We ran r2SCAN on InScN2 (#156) (-1.2% uniaxial strain along [0001]) and found that its hole conductivity effective mass (directional harmonic mean) is 0.604 m_e, its E(ε) − E(0) is 0.260 meV per atom and its uniaxial stress (+ tensile, − compressive) is -0.285 GPa. We ran HSE12 on WCu2Zn (P4/mmm) and found that its elastic tensor component C33 is 200.2 GPa, its elastic tensor component C44 is 119.1 GPa, its VRH Poisson's ratio is 0.300, its polycrystalline longitudinal sound velocity is 4.796 km s⁻¹, its S-wave velocity of the polycrystalline material is 2.563 km s⁻¹ and its elastic-constant Debye temperature TD is 360.1 K. We ran MACE-MPA-0 (machine-learned potential) on Mg2PbSe2Te (#71) (+0.75% uniaxial strain along [001]) and found that its E(ε) − E(0) is 0.314 meV per atom and its uniaxial stress (+ tensile, − compressive) is 0.510 GPa. When NaMgSbI6 (P312) is calculated with DD-r2SCANH, the theoretical min. direct gap is 3.469 eV. When ZrFe4Hf (#216) (-1% uniaxial strain along [001]) is calculated with r2SCAN+rVV10, the V/N is 14.5 Å³ per atom. When RuNi4 (Immm) is calculated with PBEsol+DMFT, the largest long-lived d-shell local moment in the paramagnetic state is 0.243 μB, the largest instantaneous d-shell magnetic moment is 1.570 μB and the mass enhancement m*/m is 1.767. When MgZn6Te7 (R3m) (+1.5% biaxial strain in the (11-20) plane) is calculated with r2SCAN, the hole conductivity effective mass (directional harmonic mean) is 0.270 m_e, the E(ε) − E(0) is 3.608 meV per atom and the average of the two in-plane principal stresses (tension taken as positive) is 1.364 GPa. When ZrPt2S3Se3 (P3m1) is calculated with LDA (remark: doubtful: it includes the strain energy of another functional's geometry), the enthalpy of formation is -0.80 eV per atom. When Mg2Ge2Se3Te3 (#8) (-1% biaxial strain in the (001) plane) is calculated with LDA, the N(E) within ~0.2 eV of EF is 0.166 states/eV per atom. We ran r2SCAN+D3(BJ) on C4H4TlI3N2 (#2) (remark: doubtful) and found that its hole conductivity effective mass (directional harmonic mean) is 2.953 m_e. We ran PBEsol on WMoIr2Ru4 (Amm2) (on the lattice of WMoIr2Co4) and found that its N(E) within ~0.2 eV of EF is 0.562 states/eV per atom. When AlCu6Ni (#123) is calculated with PBEsol, the V/N is 11.5 Å³ per atom. When GaCo5C2 (#71) (+1% biaxial strain in the (001) plane) is calculated with PBEsol, the magnetic moment per atom is 0.00 Bohr magnetons per atom. When Nb5Ba2O9 (#123) (+3% biaxial strain in the (001) plane) is calculated with PBEsol, the N(E) within ~0.4 eV of EF is 0.222 states/eV per atom, the E(ε) − E(0) is 29.76 meV per atom and the average of the two in-plane principal stresses (tension taken as positive) is 11.38 GPa. We ran EAM (force field) on Cu4PtCo3 (#10) (remark: without LO-TO splitting) and found that its ω_max(Γ) is 291 cm⁻¹. We ran PBEsol on GaKBr6 (#1) (-3% uniaxial strain along [001]) (remark: doubtful) and found that its electron effective mass is 2.22 m_e. When Co5Ir (#189) (+3.6% shear strain between [1-100] and [0001]) is calculated with r2SCAN, the N(E) within ~0.2 eV of EF is 0.762 states/eV per atom, the spin polarization ratio near the Fermi energy is -65.31 %, the largest on-site spin moment is 1.938 μB, the E(ε) − E(0) is 4.744 meV per atom and the tangential stress is 3.548 GPa. We ran r2SCAN on Cd2PbS3 (#156) and found that its electron effective mass is 0.72 m_e. When In2BaO4 (#11) (+1.6% biaxial strain in the (100) plane, other dimensions held) is calculated with TPSSh, the theoretical bandgap energy is 3.10 eV. Experimentally, unstrained In2BaO4 (monoclinic, P21/c) has a band gap of 2.8 eV (powder, diffuse reflectance). We ran PBEsol on cobalt digermanide (#12) (+1% biaxial strain in the (001) plane) and found that its V/N is 14.2 Å³ per atom. When Sc2YLaO6 (#123) is calculated with r2SCAN, the hole conductivity effective mass (directional harmonic mean) is 0.727 m_e. When InLuSr2Te4 (#10) is calculated with HSE06, the theoretical min. direct gap is 1.028 eV and the median optical excitation energy is 4.633 eV. When Nb2MnIn (P4/mmm) is calculated with revTPSS, the N(E) within ~0.2 eV of EF is 0.731 states/eV per atom and the average vF is 3.667 10⁵ m/s. When In2Au2Sb (#164) (+1% biaxial strain in the (0001) plane) is calculated with r2SCAN (remark: doubtful), the distance from gold to the furthest atom in its first coordination sphere is 2.993 angstrom. When CsRbLaRuO6 (F-43m) is calculated with SCAN+rVV10, the enthalpy of formation is -1.99 eV per atom. When Ge2TiCl7F (#8) is calculated with r2SCAN+rVV10, the mass per unit volume is 2.867 g cm⁻³, the mean nearest-neighbour distance is 2.242 angstrom, the unit-cell edge length a is 11.14 angstrom, the b-axis lattice constant is 8.561 angstrom, the c-axis length is 5.951 angstrom and the cell angle beta (conventional cell) is 110.0 °. When Bi8PdZnRh2 (#65) is calculated with HSE06, the N(E) within ~0.4 eV of EF is 0.346 states/eV per atom. We ran ωB97X on hexagonal LiO (P63/mmc) (-3% biaxial strain in the (10-10) plane) and found that its theoretical bandgap energy is 10.34 eV. Experimentally, unstrained LiO (P63/mmc) has an optical gap of 3.0 eV (powder, 295 K, UV/Vis diffuse reflectance). We ran N12 on Mo3W2Ta3 (#44) (remark: doubtful: it includes the strain energy of another functional's geometry) and found that its enthalpy of formation is -0.08 eV per atom. We ran LDA on Sr2Au3Ag4 (Fmmm) and found that its N(E) within ~0.2 eV of EF is 0.323 states/eV per atom. When copper indium ditelluride (#31) (-1.5% biaxial strain in the (001) plane) is calculated with r2SCAN, the theoretical bandgap energy is 0.00 eV. Experimentally, unstrained CuInTe2 (chalcopyrite, I-42d) has a band gap of 0.96 eV (300 K). When NiRuIrMgC (#47) is calculated with r2SCAN+rVV10, the N(E) within ~0.2 eV of EF is 0.791 states/eV per atom.